Computed values

Formula, Symmetry, experimental value, Method, Remark, Result
C14 Laves phase NbFe2, P63/mmc, "formation enthalpy -40.8 kJ/mol (C14 Laves (MgZn2 type), drop solution calorimetry)", r2SCAN-L, -, formation energy from the elements -0.1 eV/atom
Tl₃CuNb₂Se₁₂, "P2₁/c, no. 14", -, HSE06+D3, D3 may have made this false, calculated minimum direct band gap 1.69 eV
Ti3SiC2, P63/mmc, "shear modulus 143.8 GPa, Young's modulus 339 GPa, Poisson's ratio 0.192 (polycrystal, 298 K, resonant ultrasound spectroscopy)", vdW-DF-cx, -, orientation-averaged shear modulus G 147 GPa; orientation-averaged Young's modulus 352 GPa; Poisson's ratio of a randomly oriented polycrystal 0.198; elastic stiffness constant C11 380 GPa; elastic stiffness constant C12 92.9 GPa; elastic stiffness constant C13 109 GPa
alpha-Cd₃As₂, "I4₁/acd, no. 142", formation enthalpy -38.1 kJ/mol, BLYP, -, formation energy from the elements -0.1 eV/atom
Ni, -, a = 3.524 Å (fcc), vdW-DF3-opt2, -, cell length a 3.491 angstrom
CsBiGeS4, P21/c, -, DFT-HSE06, -, formation energy from the elements -0.7 eV/atom
GdCd₄O(BO₃)₃, "Cm, no. 8", -, PBE+D3, -, Gd spin moment 6.78 μ_B
orthorhombic CuGeO₃, "Pmma, no. 51", "a = 8.47, b = 2.941, c = 4.81 Å (diffraction, on the paper's own axes)", DFT-PBEsol, -, cell length a 8.523 angstrom; unit-cell edge length b 2.957 angstrom; lattice parameter c 4.875 angstrom